clinohedrite (CaZnSiO4·H2O): calculated and measured properties

### Volume
| source | value | notes |
|---|---|---|
| DFT (r2SCAN) | 10.68 Å³/atom | calculated |
| DFT-PBEsol | 10.59 Å³/atom | calculated |
| PBE0 | 10.77 Å³/atom | calculated |
| r2SCAN+rVV10 | 10.56 Å³/atom | calculated |
| lab | 10.78 Å³/atom | diffraction |
| lab | 10.56 Å³/atom | diffraction |

### Density
| source | value | notes |
|---|---|---|
| r2SCAN+rVV10 | 3.39 g/cm³ | calculated |
| DFT (r2SCAN) | 3.35 g/cm³ | calculated |
| PBE0 | 3.32 g/cm³ | calculated |
| DFT-PBEsol | 3.38 g/cm³ | calculated |
| lab | 3.33 g/cm³ | clinohedrite, specific gravity of mineral |
| lab | 3.25 g/cm³ | clinohedrite, calculated from unit cell, X-ray |
| lab | 3.3 g/cm³ | clinohedrite, single crystal |